Calculated properties

formula, symmetry, system, method, remark, result, observed
Pb3MgSnTe5, R3m, -, GGA-PBEsol, -, volume 31 Å³/atom, -
BaMnZnF6, P312, -, LDA+U, -, electron effective mass 0.51 m_e, -
CN, Pnnm, uniaxially strained by -0.5% along [010], optB88-vdW, without LO-TO splitting, highest zone-center phonon 1306 cm-1, "unstrained CN (Pbca): highest zone-centre phonon = 2340 cm⁻¹ (20 K, Raman spectroscopy)"
MgPbSeS, I41md, -, PET-MAD-S 1.6 (machine-learned potential), -, volume 24 Å³/atom, -
HfZrTiO6, P3m1, -, r2SCAN+D3(BJ), -, lowest optical phonon at the zone centre (negative if imaginary) -233.6 cm⁻¹, -
La2Au2S5O, P1, -, optB88-vdW, doubtful, hole mass (harmonic mean over directions) 1.762 m_e, -
HgZn3Se2Te2, P3m1, -, GGA-PBEsol, without LO-TO splitting, highest zone-center phonon 220 cm-1, -
W2V4C5Si, P3m1, -, GGA-PBEsol, without LO-TO splitting, highest zone-center phonon 730 cm-1, -
MgCu2Sn2, C2/m, -, rVV10, -, volume 21 Å³/atom, -
Ti3Sn, Pm-3m, (001)-plane biaxial strain: +1.6%, r2SCAN meta-GGA, without LO-TO splitting, highest zone-center phonon 263 cm-1, -
CuSeO3, P21/m, -, r2SCAN meta-GGA, doubtful; without LO-TO splitting, highest zone-center phonon 813 cm-1, -
KSr2InBr6, R3, -, GGA-PBEsol, -, computed band gap 3.5 eV, -
NbTiCN, R3m, at 7.5 GPa, PET-OMat-S (machine-learned potential), -, volume 10 Å³/atom, -
LuBiO2I2, P4mm, -, DD-r2SCANH, -, computed band gap 3.3 eV, -
CdTlAsSe, R3m, -, GGA-PBEsol, -, lowest optical phonon at the zone centre (negative if imaginary) 30.22 cm⁻¹, -
LiScCu4, F-43m, -, r2SCAN meta-GGA, -, volume 14 Å³/atom, -
Ca6SSe5, C2/m, -, GGA-PBEsol, -, formation energy -2.1 eV/atom, -
KIrS2, R-3m, -, r2SCAN meta-GGA, -, static dielectric constant 10, -
KNaTl2I4, P2/m, uniaxially strained by -1.5% along [100], r2SCAN meta-GGA, -, "energy relative to the unstrained cell 0.363 meV/atom; uniaxial stress, positive in tension -0.183 GPa", -
Sc2RuPd, P4/mmm, -, HSE06 hybrid DFT, -, lowest optical phonon at the zone centre (negative if imaginary) 132.3 cm⁻¹, -
ZrSH2, R3m, -, GGA-PBEsol, -, volume 11 Å³/atom, -
zinc-blende BN, -, -, PET-OMAD-S (machine-learned potential), -, highest zone-centre vibration of the computed cell 1120 cm⁻¹, -
PbSn3Te3Se, Amm2, -, LAK, doubtful: it includes the strain energy of another functional's geometry, formation energy -0.3 eV/atom, -
W2IrPt, Cmmm, -, r2SCAN meta-GGA, -, computed band gap 0.0 eV, -
SrAgIrGe2, I-4m2, -, r2SCAN-L, -, volume 20 Å³/atom, -
Ce2O2S, P-3m1, constrained to the Sm2O2S lattice, GGA-PBEsol, -, magnetic moment 0.4 μB/atom, -
LaCuO2, P63/mmc, -, HSE06+BSE, doubtful, binding energy of the lowest direct exciton 0.723 eV; energy of the lowest bright exciton 3.466 eV; refractive index at 589 nm with excitons 2.254, -
Cd2Zn3S2Se3, R3m, -, r2SCAN meta-GGA, -, computed band gap 1.2 eV, -
TiMn2Ga, Fm-3m, -, GGA-PBEsol, doubtful, volume 13 Å³/atom, -
Sc3CuNi2, P4/mmm, -, GGA-PBEsol, -, volume 16 Å³/atom, -
RbScS2, R-3m, constrained to the RbYS2 lattice, DFT-LDA, -, lowest optical phonon at the zone centre (negative if imaginary) 77.64 cm⁻¹, -
Ca2AuIn3, Cm, -, r2SCAN+SOC, -, density of states within about 0.2 eV of the Fermi level 0.355 states/eV per atom, -